Computed values

[hybrid DFT (HSE06)] ordered Al0.25Ga0.75N (Amm2, orthorhombic): calculated electronic band gap = 3.59 eV; vs measured: Al0.25Ga0.75N (alloy, amorphous): optical gap 4.1 eV (film, from transmission cutoff near 300 nm, UV-visible transmission)
[HISS] scandium digermanide (Cmcm, orthorhombic), biaxially strained by -1.6% in the (001) plane: calculated electronic band gap = 0.00 eV; vs measured: unstrained ScGe2 (Cmcm): band gap 0 eV (a metal, no gap)
[HSE06+D3] CS14 (R-3m, rhombohedral), at a pressure of 0.5 GPa: calculated electronic band gap = 3.57 eV
[DFT-PBEsol] YbHOSe (P2_1/m, monoclinic) (remark: 4f levels left out): calculated electronic band gap = 2.07 eV
[HSE06+D3(BJ)] C2N4O4S3 (C2/c), at 4.5 GPa: calculated electronic band gap = 2.39 eV
[RS-DDH] ordered Sr0.5Ba0.5O2 (C2, monoclinic), keeping the SrCaO4 lattice: calculated electronic band gap = 5.61 eV
[DFT-PBEsol] cesium hexabromobismuthate(III) (Fm-3m, cubic): calculated electronic band gap = 3.34 eV
[RS-DDH] LaYbH2O4 (Pm, monoclinic), biaxially strained by -2.4% in the (100) plane (remark: 4f levels left out): calculated electronic band gap = 6.30 eV
[optB88-vdW] arsenic trifluoride (Ama2, orthorhombic): calculated electronic band gap = 5.39 eV
[hybrid DFT (HSE06)] CdGa4As4Se (R3m, rhombohedral), +1% axial strain in the [11-20] direction: calculated electronic band gap = 1.12 eV
[TM] SnSTe (F-43m, cubic): calculated electronic band gap = 0.00 eV
[DFT (r2SCAN)] Au3Ni4 (C2/m), no spin: calculated electronic band gap = 0.00 eV
[hybrid DFT (HSE06)] LiZrCoSi (F-43m, cubic): calculated electronic band gap = 1.82 eV
[DD-r²SCANH] β-zinc tetraborate: calculated electronic band gap = 9.49 eV
[hybrid DFT (HSE06)] CaIn2CdCl6 (R3, rhombohedral) (remark: doubtful: two programs disagree under PBEsol): calculated electronic band gap = 4.40 eV
[WC] Sr2Au6Ge (Fm-3m, cubic): calculated electronic band gap = 0.00 eV
[v2-sregTM] Ta4Al2CN (P-31m, trigonal): calculated electronic band gap = 0.00 eV
[sX-LDA] ordered GaTe0.5S0.5 (R3m, rhombohedral), -3% axial strain in the [1-100] direction: calculated electronic band gap = 0.88 eV
[rMS-RPBEl] Ti2Sn (P6_3/mmc, hexagonal), +1.5% axial strain in the [11-20] direction: calculated electronic band gap = 0.00 eV
[hybrid DFT (HSE06)] LiMgFeO3 (Imm2, orthorhombic): calculated electronic band gap = 3.42 eV
[PBEsol+SOC] diiron silicide (P-3m1, trigonal): calculated electronic band gap = 0.00 eV
[r²SCAN+rVV10] MnCo4MgAl2 (Pmmm, orthorhombic) (remark: doubtful): calculated electronic band gap = 0.00 eV
[HSE12s] ScAuHg (P4/mmm): calculated electronic band gap = 0.00 eV
[DFT (LDA)] ordered NbW0.5Mo0.5Se4 (Pmm2, orthorhombic), +2.25% axial strain in the [100] direction: calculated electronic band gap = 0.00 eV